Calculated properties

compound & symmetry & method & result & expt. \\
\hline
mercury(II) cyanamide & P21/c, monoclinic & r2SCAN+rVV10 & V/N 15.1 Å^3/atom & volume = 15.25 Å³/atom (diffraction) \\
(3 1 0)-oriented Sc5Cu2 surface & C2/c, monoclinic & r²SCAN & surface energy per unit area 1.46 J/m^2 & - \\